(001) Rh2O3(II)-type indium oxide surface by DFT-r2SCAN -> surface energy per unit area 1.48 J/m²
monoclinic Cu16YLa15O48 [Cm] by r2SCAN+U -> maximum local magnetic moment 0.80 Bohr magnetons, magnetic polarization J 0.00 T
triclinic MoNb17Ti6O36 [P1] by r2SCAN+U (remark: the magnetic order is undecided) -> net magnetization 0.02 μB/atom
geikielite (magnesium titanate) by DFT-HSE06 -> ΔHf -3.10 eV atom⁻¹; vs expt.: formation enthalpy = -1570 kJ/mol, or -3.26 eV/atom (298 K, Kubaschewski's thermochemical tables)
Co2ZnSi [Fm-3m] by DFT-PBEsol -> shear modulus G 85 GPa, tensile modulus 227 GPa
TbB [R-3m] by r2SCAN+rVV10 (remark: 4f moments left out; the magnetic order is undecided) -> maximum local magnetic moment 0.02 Bohr magnetons, magnetic polarization J 0.03 T, spin polarization ratio at the Fermi energy (absolute value) 4 %
M'-yttrium tantalate by G0W0@r2SCAN (with r2SCAN's spin-orbit coupling added) -> computed lowest direct energy gap at the G0W0 level including spin–orbit interaction 6.71 eV, computed minimum direct gap minus fundamental gap from G0W0 with spin-orbit coupling 0.44 eV
monoclinic Ti2NpO6 [C2/m] by the free ion's multiplets -> 300 K effective moment of the f-block ion in the free-ion limit 3.8 Bohr magnetons
(021) orthorhombic Pt3Ta surface [Pmmn] by DFT-r2SCAN -> WF 5.10 eV
orthorhombic Al2GaPd5 [Cmmm] by DFT-r2SCAN -> bulk modulus B0 173 GPa
BiSbTeSe2 [R3m], (0001) surface by r2SCAN+rVV10 (remark: from the mean of two unlike faces) -> EA (semi-local DFT) 4.47 eV, ionisation potential from a semi-local functional 4.89 eV
monoclinic yttrium oxyhydroxide [P21/m] by DFT-r2SCAN -> ΔHf -2.87 eV atom⁻¹
hexagonal Pd3Mg2Y3 [P63/mcm] by DFT-r2SCAN -> net magnetization 0.00 μB/atom
Pd7Au5 [C2/m] by OFR2 -> ΔHf -0.05 eV atom⁻¹
(130) orthorhombic V3SiN surface [Cmcm] by r2SCAN+rVV10 -> WF 4.32 eV
rhombohedral nickel(II) telluride [R-3m] by r2SCAN+rVV10 -> density 7.84 g/cm^3, energy above the lowest-energy combination of other phases 63 meV/atom, atomization energy per atom 3.85 eV atom⁻¹, N(EF) 0.51 per eV per atom; vs expt.: NiTe (NiAs type, P63/mmc): density = 8.08 g/cm³ (powder, pycnometry); NiTe (P63/mmc): cohesive energy = 660 kJ/mol (heats of formation)